DFT results

With PBEsol, we obtain for Sc2BC2 (I4/mmm) a bulk elastic modulus of 148 GPa. Calculations on stannite-type CuZn2GaS4 with r2SCAN yield a bulk elastic modulus of 82 GPa. With r²SCAN+rVV10, we obtain for LaIr4Sn2GeSb9 (P1) an atomic volume of 23.4 Å³/atom. Calculations on In4Al4SnSiTe8 (P-4) with r²SCAN+rVV10 yield a bulk elastic modulus of 33 GPa. With r2SCAN, we obtain for Co2Ti10CN4I3 (P-4m2) a formation energy from the elements of -1.12 eV per atom. With r2SCAN, we obtain for the (10-12) surface of LaBeSi (P63/mmc) a surface energy σ of 1.17 J/m². With Boltzmann transport with scattering in proportion to the density of states (r²SCAN's bands fitted to HSE06's, with spin-orbit coupling), we obtain for RuPo2 (Pa-3) (temperature: 600, bands: hse06, doping: 21) a p-type Seebeck coefficient S (p = 10²¹ cm⁻³, T = 600 K, τ⁻¹ ∝ DOS) of 94 μV/K. Calculations on Ba4Sr3LaPt2 (C2) with r2SCAN yield a calculated density of 4.60 g/cm3 and a cohesive energy (E_coh) of 3.34 eV per atom. Calculations on CaZn2Ge2 (C2/m) with r2SCAN yield a calculated density of 5.49 g/cm3, a cohesive energy (E_coh) of 2.94 eV per atom and an electronic DOS g(EF) of 0.193 per eV per atom. With r2SCAN, we obtain for Bi2Ge2O7 (P2_1/c) a shear modulus μ of 29 GPa and an elastic modulus of 69 GPa. Calculations on CaY4BiSe4 (I4/m) with r²SCAN+rVV10 yield a formation energy from the elements of -1.87 eV per atom. Calculations on Rb2HgGe (C2/m) with r²SCAN+rVV10 yield a calculated density of 4.77 g/cm3, an E_hull (compound itself excluded from the hull) of 106 meV per atom and a cohesive energy (E_coh) of 1.76 eV per atom. With HSE06, we obtain for CsGaOCl2 (Pbcm) a net spin moment of 0.00 Bohr magnetons per atom. With r²SCAN, without spin-orbit coupling, over all directions, we obtain for Mg2InPN4 (Pmn2_1) an electron effective mass m* of 0.31 m_0. With Boltzmann equation in PET-MAD, on a structure that the potential relaxed and DFT didn't, we obtain for Li2CdSi (F-43m) (temperature: 300) an off-diagonal fraction κOD/κL at 300 K (phonon Boltzmann transport, MLFF) of 13.92 %, a Γ_4ph/Γ_total of heat-carrying modes (300 K, BTE, ML potential) of 19.0 %, a thermal-conductivity-weighted median phonon mean free path at 300 K from the BTE with a machine-learning interatomic potential of 12.0 nm, a MLIP lattice thermal conductivity in the a direction at 300 K from the phonon BTE of 2.68 W/m-K, a κ_lat along the b axis at 300 K from the phonon Boltzmann equation with a machine-learned potential of 2.68 W/m-K and a lattice contribution to the c-axis thermal conductivity at 300 K from Boltzmann transport theory with a machine learning potential (MLP) of 2.68 W/m-K. With r2SCAN, we obtain for the (001) surface of Zr6RuOs2 (I4/mmm) a vacuum work function of 4.15 eV. With Boltzmann equation in the hybrid HSE06, we obtain for CeHf7O16 (P2) (temperature: 300) a HSE06-BTE ⟨κl⟩ at 300 K of 7.17 W/m-K, a HSE06 Boltzmann-transport lattice thermal conductivity κl along the poorest-conducting direction at 300 K of 4.63 W/m-K, a ratio of largest to smallest principal lattice thermal conductivity at 300 K from the phonon Boltzmann equation at the HSE06 level of 1.84, an avg. phonon linewidth/frequency (300 K, BTE, HSE06) of 1.64 % and a HSE06 BTE fraction of phonon thermal conductivity arising from intermode tunneling at 300 K of 7.59 %. With HSE06, we obtain for Ca3Ga2Si3O12 garnet a computed minimum direct band gap of 6.44 eV. With r²SCAN, with independent particles, we obtain for CaAl2Si2 (P-3m1) a film k at 365 nm of 3.19 and a film refractive index at 365 nm of 3.62. Calculations on Ge4W3N9 (P-6m2) with r2SCAN yield a calculated density of 8.88 g/cm3, an E_hull (compound itself excluded from the hull) of 26 meV per atom, a cohesive energy (E_coh) of 5.48 eV per atom and an electronic DOS g(EF) of 0.08 per eV per atom. Calculations on the (11-22) surface of Zr5Al3C (P6_3/mcm) with r2SCAN yield a vacuum work function of 3.62 eV. With HSE06, we obtain for Sn3TeS5 (P31m) a computed energy gap of 1.65 eV. With evGW0, we obtain for BeGeN2 (Pmc2_1) a computed energy gap of 5.51 eV. Measurements on it find a band gap of 4.9 eV (powder, diffuse reflectance). Calculations on MoTeSe (P-3m1) (temperature: 900, bands: hse06, carriers: electrons, doping: 19) with AMSET without the carriers' screening of phonons (r²SCAN's bands fitted to HSE06's, with spin-orbit coupling) yield a S (AMSET, ne = 10¹⁹ cm⁻³, T = 900 K) of -528 μV/K, a maximum n-type power factor at 900 K (AMSET) of 98.7 μW/(cm K²), a maximum n-type power factor along the best axis at 900 K (AMSET) of 123.8 μW/(cm K²), an n-type power factor anisotropy at 900 K (AMSET, best-axis peak over worst-axis value at the same doping) of 2.5 and a maximum n-type thermoelectric figure of merit at 900 K for an assumed κL of 3.54.